DFT results

CdIn2Te4 [I-42m] by r2SCAN+rVV10 → volume per atom 35 A^3/atom [measured: CdIn2Te4 (I-4): volume 34.10 Å³/atom (diffraction)]
BiTl<sub>3</sub>Hg [Cmmm] by r2SCAN+rVV10 → volume per atom 29 A^3/atom
LuNa<sub>3</sub>F<sub>6</sub> [Pm] by r2SCAN+rVV10 → volume per atom 13 A^3/atom
ScBiKr<sub>2</sub>F<sub>6</sub> [Fm-3m] by r²SCAN → volume per atom 17 A^3/atom